Comparing methods with experiment: lattice thermal conductivity at 300 K

zinc-blende AlSb: calculated: DFT-r2SCAN 62.3 W/(m K); DFT-PBEsol 41.05 W/(m K); Boltzmann equation in PET-MAD, on a structure that the potential relaxed and DFT didn't, by the Boltzmann equation in a learned potential 43.99 W/(m K) | lab: 0.56 W/(cm K), or 56 W/(m K) (thermal conductivity, zincblende, 300 K); 60 W/(m K) (thermal conductivity, 298 K, undoped)
epsilon-GaSe: calculated: Boltzmann equation in the hybrid HSE06+D3, by the Boltzmann equation in HSE06 16.89 W/(m K); r2SCAN+rVV10 18 W/(m K); Boltzmann equation in r2SCAN+rVV10 17.69 W/(m K) | lab: 16.2 W/(m K) (thermal conductivity, single crystal, in the basal plane, 300 K, read from curves of Guseinov & Rasulov 1966); 2 W/(m K) (thermal conductivity, single crystal, along c, 300 K, read from curves of Guseinov & Rasulov 1966)
LiInSe2 (Pna21): calculated: r2SCAN+rVV10 5.1 W/(m K); Boltzmann equation in r2SCAN 5.39 W/(m K) | lab: 4.9 W/(m K) (thermal conductivity, 295 K)
α-GaN: calculated: Slack's formula on r2SCAN's elastic constants 43.2 W/(m K); Slack's formula on r2SCAN+rVV10's elastic constants 41.3 W/(m K); DFT-PBEsol 223.9 W/(m K) | lab: 210 W/(m K) (thermal conductivity, 300 K); 2 W/(cm K), or 200 W/(m K) (thermal conductivity, approximate)